compound	symmetry	case	measured	method	bulk modulus B [GPa]
LiCo2As2	I4/mmm	-	-	r²SCAN	80
ScTi2ZnAl6	Cmmm	-	-	r²SCAN	106
ScMgTl	P63/mmc	-	-	r²SCAN	62
Ta3B2As2	P-6m2	-	-	GGA-PBE	213
RbCoO2	Cmcm	-	-	r2SCAN+rVV10	40
FeGe3O7(OH)	Pm	-	-	r²SCAN	210
LiLaAl2B6	I4/mmm	-	-	GGA-PBE	117
C-type Er2Si2O7	-	-	-	GGA-PBE	144
YAlC	Cmcm	-	-	r²SCAN	107
VRuPd2	P4/mmm	-	-	r²SCAN	199
β″-MgAl3	-	spin-paired calculation	-	r²SCAN	75
Mn3Cr2Si3O12 garnet	-	-	-	r2SCAN+U	169
β-MoB2	-	-	bulk modulus = 299 GPa (powder, synchrotron XRD in a diamond anvil cell)	GGA-PBE	300
Ca2Pt2Zn	Immm	-	-	r²SCAN	88
TlIr3S5	C2/m	-	-	r2SCAN+rVV10	82
Pd5InAs	P4/mmm	-	-	r²SCAN	161